Benchmark for LiBC (P63/mmc)

Static dielectric constant. Measurements give 15 (Lorentz-oscillator fit of infrared reflectivity). Calculations give 15.1 with DFT (r2SCAN), 17.18 with DFT (PBEsol) and 17.1 with DFT (PBE).